Simulation summary

We ran DFT-PBEsol on trigonal NbHf₃C₂Si₂ [P3m1, #156] and found that its average DOS within approximately ±0.2 eV of the Fermi level is 0.448 states/eV per atom.
When niobium metal is calculated with SG4, the average DOS within approximately ±0.2 eV of the Fermi level is 1.497 states/eV per atom, the Fermi velocity averaged over the Fermi surface is 5.698 10⁵ m/s, the ħω_p (directional average) is 9.371 eV and the directionally averaged resistivity–mean free path product is 3.859 10⁻¹⁶ Ω m². As measured, Nb (Im-3m) has a plasma energy of 7.91 eV (from infrared Drude fit, optical) and a product of resistivity and mean free path of 3.7 10⁻¹⁶ Ω m² (the empirical constant of Goodman and Kuhn).
When cubic Cu₃W [Pm3̄m, #221] is calculated with HSE03, the average DOS within approximately ±0.2 eV of the Fermi level is 0.617 states/eV per atom, the degree of spin polarisation around E_F is -60.66 % and the highest spin moment of any atom is 1.298 μ_B.
When monoclinic AgRh₂La₂ [P2/m, #10] (+2.4% biaxial strain in the (001) plane, other dimensions held) is calculated with r2SCAN+SOC, the average DOS within approximately ±0.2 eV of the Fermi level is 0.542 states/eV per atom.
When cubic Cu₄IrTi [F4̄3m, #216] is calculated with DFT-r2SCAN, the average DOS within approximately ±0.2 eV of the Fermi level is 0.776 states/eV per atom, the ħω_p (directional average) is 3.206 eV and the directionally averaged resistivity–mean free path product is 11.50 10⁻¹⁶ Ω m².
When tetragonal ZnCoMn₂ [P4mm, #99] (+1.5% biaxial strain in the (100) plane) is calculated with DFT (LDA), the average DOS within approximately ±0.2 eV of the Fermi level is 1.341 states/eV per atom, the Fermi velocity averaged over the Fermi surface is 1.580 10⁵ m/s, the degree of spin polarisation around E_F is -28.76 % and the highest spin moment of any atom is 3.655 μ_B.
When tetragonal Pd₂Ti [I4/mmm, #139] is calculated with AM05, the average DOS within approximately ±0.2 eV of the Fermi level is 0.708 states/eV per atom and the Fermi velocity averaged over the Fermi surface is 3.166 10⁵ m/s.
We ran optPBE-vdW on monoclinic Al₆ZnSr₂ [C2/m, #12] and found that its average DOS within approximately ±0.2 eV of the Fermi level is 0.378 states/eV per atom.
When NbPt3 [Pm-3m] (+0.5% biaxial strain in the (001) plane) is calculated with DFT-HSE06, the average DOS within approximately ±0.2 eV of the Fermi level is 1.094 states/eV per atom, the Fermi velocity averaged over the Fermi surface is 2.852 10⁵ m/s, the strain energy per atom is 0.377 meV/atom and the mean in-plane stress (negative in compression) is 1.101 GPa.
When orthorhombic Cu₄TiAgPt₄ [Pmmm, #47] (-1.5% biaxial strain in the (100) plane) is calculated with DFT-HSE06, the average DOS within approximately ±0.2 eV of the Fermi level is 0.296 states/eV per atom, the strain energy per atom is 3.984 meV/atom and the mean in-plane stress (negative in compression) is -2.778 GPa.
When Mo3Ir [Pm-3n] (+2% uniaxial strain along [111], other dimensions held) is calculated with DFT (LDA), the average DOS within approximately ±0.2 eV of the Fermi level is 1.174 states/eV per atom.
When Nb2GaP [R-3m] is calculated with DFT-HSE06, the average DOS within approximately ±0.2 eV of the Fermi level is 0.481 states/eV per atom and the Fermi velocity averaged over the Fermi surface is 4.997 10⁵ m/s.
We ran DFT (LDA) on hexagonal GaZnCu₆ [P6̄m2, #187] and found that its average DOS within approximately ±0.2 eV of the Fermi level is 0.290 states/eV per atom.
We ran r2SCAN+D3(BJ)-ATM on rhombohedral GaZr₂N [R3̄m, #166] and found that its average DOS within approximately ±0.2 eV of the Fermi level is 0.368 states/eV per atom and its Fermi velocity averaged over the Fermi surface is 4.992 10⁵ m/s.
When hexagonal titanium arsenide [P6₃/mmc, #194] (+4.5% uniaxial strain along [11-20]) is calculated with DFT-PBEsol, the average DOS within approximately ±0.2 eV of the Fermi level is 0.456 states/eV per atom, the strain energy per atom is 14.77 meV/atom and the uniaxial stress (+ tensile, − compressive) is 6.208 GPa.
We ran DFT-r2SCAN on hexagonal CuPtBa₂Sb₂ [P6̄m2, #187] and found that its average DOS within approximately ±0.2 eV of the Fermi level is 0.410 states/eV per atom, its ħω_p (directional average) is 3.171 eV, its ħω_p,ab is 3.880 eV, its unscreened plasma frequency along c is 0.228 eV, its directionally averaged resistivity–mean free path product is 34.63 10⁻¹⁶ Ω m² and its ab-plane ρ × λ is 23.30 10⁻¹⁶ Ω m².
When orthorhombic Pd₂Ta [Cmcm, #63] (-0.8% biaxial strain in the (001) plane) is calculated with DFT-r2SCAN, the average DOS within approximately ±0.2 eV of the Fermi level is 0.440 states/eV per atom.
When hexagonal InSc₄GeC₂ [P6̄m2, #187] is calculated with DFT (LDA), the average DOS within approximately ±0.2 eV of the Fermi level is 0.513 states/eV per atom.
We ran BEEF-vdW on orthorhombic Pb₃GeO [Imma, #74] (remark: doubtful) and found that its average DOS within approximately ±0.2 eV of the Fermi level is 0.273 states/eV per atom.
When tetragonal Sn₄RhIr [P4/mmm, #123] is calculated with DFT (LDA), the average DOS within approximately ±0.2 eV of the Fermi level is 0.403 states/eV per atom.
When tetragonal ordered Cd₀.₅Zn₀.₅PbAs₂ [I4̄, #82] is calculated with optB88-vdW, the average DOS within approximately ±0.2 eV of the Fermi level is 0.083 states/eV per atom.
When tetragonal Hf₄CN [I4̄m2, #119] is calculated with DFT-PBEsol, the average DOS within approximately ±0.2 eV of the Fermi level is 0.397 states/eV per atom, the G_VRH is 108.3 GPa, the Young's modulus E in the Hill approximation is 270.5 GPa, the elastic modulus C11 is 376.5 GPa, the elastic modulus C12 is 107.9 GPa and the elastic modulus C13 is 94.70 GPa.
We ran DFT (LDA) on TiF [R-3m] (+2% biaxial strain in the (0001) plane) (remark: doubtful: the average over energy may be far from the value at the Fermi level itself, and can even change the other way) and found that its average DOS within approximately ±0.2 eV of the Fermi level is 0.413 states/eV per atom and its Fermi velocity averaged over the Fermi surface is 1.188 10⁵ m/s.
When orthorhombic AlGa₂CuLa [Imm2, #44] is calculated with DFT-HSE06, the average DOS within approximately ±0.2 eV of the Fermi level is 0.225 states/eV per atom.
When NbW2Ir3 [P4/mmm] is calculated with WC, the average DOS within approximately ±0.2 eV of the Fermi level is 0.620 states/eV per atom.
When tetragonal Pt₂Hf₂Sr [I4/mmm, #139] is calculated with vdW-DF-C09, the average DOS within approximately ±0.2 eV of the Fermi level is 0.587 states/eV per atom.
When MnP-type PdSi [Pnma] (-3% biaxial strain in the (001) plane) is calculated with TM, the average DOS within approximately ±0.2 eV of the Fermi level is 0.308 states/eV per atom, the strain energy per atom is 18.40 meV/atom and the mean in-plane stress (negative in compression) is -6.908 GPa.
We ran DFT-r2SCAN on rhombohedral ordered Ga₀.₆Al₀.₄As₀.₂Sb₀.₈ [R3m, #160] and found that its average DOS within approximately ±0.2 eV of the Fermi level is 0.029 states/eV per atom.
When tetragonal ZnRh₂Mo [I4/mmm, #139] (on the lattice of TaRh2Zn) is calculated with DFT-r2SCAN, the average DOS within approximately ±0.2 eV of the Fermi level is 0.891 states/eV per atom, the Fermi velocity averaged over the Fermi surface is 2.891 10⁵ m/s, the ħω_p (directional average) is 4.101 eV, the ħω_p,ab is 3.547 eV, the unscreened plasma frequency along c is 5.028 eV and the directionally averaged resistivity–mean free path product is 10.54 10⁻¹⁶ Ω m².
When cubic ordered Ba₀.₅Ca₀.₅ [Pm3̄m, #221] is calculated with MS-PBEl, the average DOS within approximately ±0.2 eV of the Fermi level is 1.732 states/eV per atom and the Fermi velocity averaged over the Fermi surface is 2.404 10⁵ m/s.
When tetragonal Pd₃Zr [I4/mmm, #139] is calculated with DFT-r2SCAN, the average DOS within approximately ±0.2 eV of the Fermi level is 0.341 states/eV per atom, the Fermi velocity averaged over the Fermi surface is 5.431 10⁵ m/s, the ħω_p (directional average) is 4.440 eV, the ħω_p,ab is 4.380 eV, the unscreened plasma frequency along c is 4.556 eV and the directionally averaged resistivity–mean free path product is 16.17 10⁻¹⁶ Ω m².
When In4BSb5 [R3m] is calculated with DFT-r2SCAN, the average DOS within approximately ±0.2 eV of the Fermi level is 0.072 states/eV per atom, the G_VRH is 21.31 GPa, the Young's modulus E in the Hill approximation is 55.63 GPa, the elastic modulus C11 is 71.78 GPa, the elastic modulus C12 is 36.35 GPa and the elastic modulus C13 is 28.23 GPa.